Simulation summary

According to r²SCAN+rVV10, Rb2CoVS4 (space group Fddd) has a formation enthalpy of -1.22 eV per atom. According to DFT (r2SCAN), BaPd5Sn3 (space group Cmcm) has a formation enthalpy of -0.64 eV per atom. At the r²SCAN+U level, K3Cu2CoF9 (space group P4/mmm) shows a formation enthalpy of -2.48 eV per atom. At the DFT (r2SCAN) level, NaAc4AuO8 (space group Cmmm) shows a formation enthalpy of -2.91 eV per atom. At the r²SCAN+U level, Rb2SrNiF6 (space group Fm-3m) shows a formation enthalpy of -3.16 eV per atom. According to DFT (r2SCAN), ScPt (space group Pnma) has a formation enthalpy of -1.31 eV per atom. In the lab, ScPt (Pm-3m) shows a formation enthalpy of -209.6 kJ/mol. At the DFT (r2SCAN) level, Pd2Au2Sn (space group Imma) shows a formation enthalpy of -0.25 eV per atom. According to r²SCAN+U, Cs2ZnFe3F12 (space group C2/m) has a formation enthalpy of -2.77 eV per atom. According to DFT (r2SCAN), MgNi2IrB (space group P4/mmm) has a formation enthalpy of -0.33 eV per atom. At the DFT (r2SCAN) level, Sr2ZnGe3 (space group P63/mmc) shows a formation enthalpy of -0.60 eV per atom. According to DFT (r2SCAN), Y6Pt2S (space group P21/c) has a formation enthalpy of -1.14 eV per atom. At the r²SCAN+U level, CoFe3V2(PO4)6 (space group P1) shows a formation enthalpy of -2.24 eV per atom.